Computed values

Q: What does hybrid DFT (HSE06) give for Cs4NaLiB2P4 (space group Cm, No. 8)?
A: The theoretical smallest direct gap is 2.657 eV and the median energy of the optical transitions is 5.103 eV.

Q: What does PET-OMAD-S (machine-learned potential) give for VAs (space group I41md)?
A: The elastic constant C44 is 98.17 GPa, the Poisson's ratio (Hill average) is 0.247, the longitudinal speed of sound in a polycrystal is 6.263 km/s, the transverse speed of sound in a polycrystal is 3.628 km/s and the elastic Debye temperature is 489.9 K.

Q: What does DFT (r2SCAN) give for 2H-InAs (+2% uniaxial strain along [0001])?
A: The lattice constant a is 4.294 Å, the lattice constant c is 7.225 Å, the density is 5.461 g/cm³, the mean distance to the nearest neighbour is 2.649 Å, the shortest distance from As to its first shell of neighbours is 2.649 Å and the longest distance from As to its first shell of neighbours is 2.680 Å.
As measured, unstrained InAs (F-43m) has a density of 5.67 g/cm³. As measured, unstrained InAs (wurtzite, P63mc) has a = 4.274 Å.

Task: estimate the hybrid DFT (HSE06) result for Pb4GaTaO8 (space group Cmmm, No. 65) (at 2 GPa).
Answer: electron effective mass 0.35 m_e

Task: estimate the PET-OMat-S (machine-learned potential) result for In4Co (space group Ibam, No. 72).
Answer: formation energy 0.0 eV/atom

Q: What does MACE-MPA-0 (machine-learned potential) give for NiPtSi4 (space group P21212)?
A: The bulk modulus is 146 GPa.

Q: What does DFT (r2SCAN) give for wurtzite ZnTe?
A: The volume is 29 Å³/atom.
In the lab, it shows a volume of 27.59 Å³/atom (diffraction).

Task: estimate the hybrid DFT (HSE06) result for Y3Ni3Cd2N2 (space group R-3m, No. 166) (on the lattice of Y3Ni3Zn2N2).
Answer: theoretical band gap 0.0 eV

Task: estimate the DFT-PBEsol result for Sn4Pb (space group P-3m1, No. 164).
Answer: formation energy 0.0 eV/atom

Task: estimate the vdW-DF-cx result for Pb2PdO3 (space group Immm, No. 71) (remark: doubtful: it includes the strain energy of another functional's geometry).
Answer: formation energy -0.9 eV/atom

Q: What does DFT (LDA) give for YO2 (space group I41/amd, No. 141)?
A: The density of states within about 0.2 eV of the Fermi level is 2.111 states/eV per atom.

Q: What does PET-OMat-S (machine-learned potential) give for CrMnPt6 (space group P4/mmm, No. 123)?
A: The volume is 15 Å³/atom.